At the PET-MAD-S 1.6 (machine-learned potential) level, CuScTe2 (R-3m) shows an elastic constant C11 of 88.28 GPa, an elastic constant C12 of 58.52 GPa, an elastic constant C13 of 40.45 GPa, an elastic constant C33 of 96.33 GPa and an elastic constant C44 of -9.03 GPa.

According to PBE+U, RbCrAsO4 (P-1) has a net magnetic moment of 0.57 μB/atom.

According to SCAN, HfVNb2N4 (Pmm2) has a density of states within about 0.2 eV of the Fermi level of 0.433 states/eV per atom.

At the HSE06 level, brookite TiO2 (+3.6% shear, axes [010] and [001]) shows a calculated smallest direct gap of 3.845 eV. In experiments on unstrained TiO2 (brookite, Pbca), the band gap is 3.2 eV (direct).

At the PBE level, BiFeO3 (C2/m) (remark: not the ground state) shows a net magnetic moment of 0.64 μB/atom. In the lab, BiFeO3 (perovskite) shows a saturation moment per atom of 0.01 μB (in a saturating field, 5 K, weak ferromagnetism of canted antiferromagnet, epitaxial film, SQUID magnetometry).

At the PBEsol level, NaO3Cl (P21/m) shows an elastic Debye temperature of 228.9 K. In experiments on NaO3Cl (cubic, P213), the Debye temperature is 322.3 K (298 K, from elastic constants, Hill average, from room-temperature elastic constants, ultrasonic pulse).

According to PBE+D3(BJ), WVSe4 (P-3m1) has a volume of 19.5 Å³/atom.

According to PBEsol, Pb3HgNbP4 (P-43m) (under an applied pressure of 8 GPa) has a lattice constant a of 6.063 Å, a density of 7.741 g/cm³, a mean distance to the nearest neighbour of 2.525 Å and a mean distance from the Nb site to its 4 nearest neighbours of 2.308 Å.

According to MACE-MPA-0 (machine-learned potential), SnWO5 (Pm) (under an applied pressure of 12 GPa) has a volume of 12.7 Å³/atom.

At the GFN1-xTB (tight binding) level, Co4NiSi10 (Immm) (under an applied pressure of 2 GPa) shows a volume of 13.7 Å³/atom.

At the MACE-MPA-0 (machine-learned potential) level, Sn3Ge3Si4 (Imm2) shows a shear modulus (Hill average) of 22.62 GPa, a Young's modulus (Hill average) of 60.67 GPa, a Poisson's ratio (Hill average) of 0.341, a Vickers hardness (empirical estimate) of 3.415 GPa, a longitudinal speed of sound in a polycrystal of 4.556 km/s and a transverse speed of sound in a polycrystal of 2.237 km/s.

According to PBE+D4, MgZn3S4 (Pm) (uniaxially strained by +1.2% along [010]) has a calculated band gap of 2.41 eV. In the lab, Zn0.75Mg0.25S (alloy, P63mc) shows a band gap of 3.95 eV (film, 300 K, optical transmission).